Simulation summary

In the lab, Nb (Im-3m) shows a longitudinal speed of sound of 4.92 km/s (polycrystal, 293 K), a transverse speed of sound of 2.1 km/s (polycrystal, 293 K) and a Debye temperature of 275 K (compiled low-temperature limit). At the optB86b-vdW level, bcc Nb shows a sound velocity, longitudinal of 4.95 km s⁻¹, a transverse sound velocity of 1.70 km s⁻¹ and a ΘD of 212 K.
When InBr (Cmcm) is measured, a = 4.46, b = 12.39, c = 4.73 Å (diffraction, on the paper's own axes). According to optB88-vdW, InBr (space group Cmcm) has an a-axis lattice constant of 4.525 angstrom, a lattice constant b of 12.437 angstrom and a cell parameter along the c axis of 4.661 angstrom.
According to AM05, rutile-type CrO₂ has a sound velocity, longitudinal of 9.09 km s⁻¹, a transverse sound velocity of 4.93 km s⁻¹ and a ΘD of 763 K.
Experiment gives Cl2Fe (R-3m) a saturation moment per atom of 1.467 μB (single crystal, in a saturating field, 4.2 K, saturation magnetisation above the metamagnetic transition). According to DFT-PBEsol, CdCl2-type Cl₂Fe (remark: in its own antiferromagnetic order) has a net magnetic moment μ of 0.0 μB/atom.
Measurements on Ba2GdInSe5 (Cmc21) find a volume of 29.57 Å³/atom (153 K, diffraction). At the optB88-vdW level, Ba₂GdInSe₅ (space group #36) shows a cell volume per atom of 30 Å^3/atom.
Experimentally, Ag2BaS4Sn (I222) has a = 6.854, b = 7.127, c = 8.117 Å (diffraction, on the paper's own axes). According to DFT-PBEsol, Ag₂BaS₄Sn (space group #23) has an a-axis lattice constant of 6.766 angstrom, a lattice constant b of 7.092 angstrom and a cell parameter along the c axis of 8.082 angstrom.
Experiment gives InPS4 (I-4) a volume of 23.87 Å³/atom (diffraction). According to r2SCAN+D4, InPS₄ (space group #82) has a cell volume per atom of 24 Å^3/atom.
At the optB86b-vdW level, Y2C electride (space group R-3m) shows an E_f of -0.4 eV/atom.
As measured, AgBiP2Se6 (R-3) has a volume of 25.30 Å³/atom (293 K, diffraction). At the DFT-HSE06 level, AgBiP₂Se₆ (space group #148) shows a cell volume per atom of 29 Å^3/atom.
As measured, Be (P63/mmc) has a C33 of 349 GPa (hcp, 298 K), a C44 of 162.5 GPa (hcp, single crystal, 298 K) and a C66 of 135.3 GPa (hexagonal). At the optB86b-vdW level, Be (space group #194) shows an elastic constant C33 of 381 GPa, an elastic constant C44 of 166 GPa and an elastic constant C66 of 141 GPa.
At the BLYP level, scheelite-type SrMoO4 (space group I41/a) (remark: the highest of several in any direction) shows a longitudinal-optical (LO) phonon frequency at the Brillouin zone center of 867 cm-1.
According to HSEsol, MoOCl2 (space group C2/m) has a cell volume per atom of 20 Å^3/atom.
In experiments on CrSi2 (P6222), a = 4.43, c = 6.363 Å (polycrystal, 97% dense, powder XRD). At the optB88-vdW level, C40 CrSi₂ (space group #180) shows an a-axis lattice constant of 4.427 angstrom and a cell parameter along the c axis of 6.371 angstrom.
According to DFT-r2SCAN, HfMo₂ (space group #227) has a net magnetic moment μ of 0.0 μB/atom.
According to PBE+D3, B₂H₄O₄ (space group #14) has an a-axis lattice constant of 7.523 angstrom, a lattice constant b of 7.620 angstrom, a cell parameter along the c axis of 7.196 angstrom and a lattice angle β of 117.69 degrees.
When La (P63/mmc) is measured, a = 3.77 Å (hex, 298 K). At the rev-vdW-DF2 level, dhcp La (space group #194) shows an a-axis lattice constant of 3.702 angstrom and a cell parameter along the c axis of 11.847 angstrom.
At the B3LYP level, K3B6O10Cl (space group R3m) shows an E_f of -2.6 eV/atom.
Experimentally, Cd3P2 (P42/nmc) has a formation enthalpy of -24 kcal/mol, or -0.208 eV/atom. According to rev-vdW-DF2, alpha-Cd3P2 (space group P42/nmc) has an E_f of 0.0 eV/atom.
In the lab, H3InO3 (Im-3) shows a formation enthalpy of -895 kJ/mol (298 K). According to DFT-PBE, H₃InO₃ (space group #148) has an E_f of -1.2 eV/atom.
As measured, Cu2O5S (C2/m) has an ordered moment of 0.86 μB (monoclinic dolerophanite, for Cu, 1.5 K, neutron powder diffraction). According to r2SCAN0, Cu₂O₅S (space group #12) has a Cu spin magnetic moment ms of 0.79 μ_B.
At the r2SCAN0 level, rock-salt MgS shows an elastic constant C33 of 156 GPa, an elastic constant C44 of 61.9 GPa and an elastic constant C66 of 61.9 GPa.
At the HSEsol level, T′-CuNd₂O₄ (space group #139) (remark: the highest of several in any direction) shows a longitudinal-optical (LO) phonon frequency at the Brillouin zone center of 627 cm-1.
Experiment gives FeTe2 (Pnnm) a volume of 21.44 Å³/atom (diffraction). At the MS2 level, frohbergite (FeTe₂) shows a cell volume per atom of 21 Å^3/atom.
According to r2SCAN0, BaO₁₁V₆ (space group #194) has an a-axis lattice constant of 5.822 angstrom and a cell parameter along the c axis of 13.241 angstrom.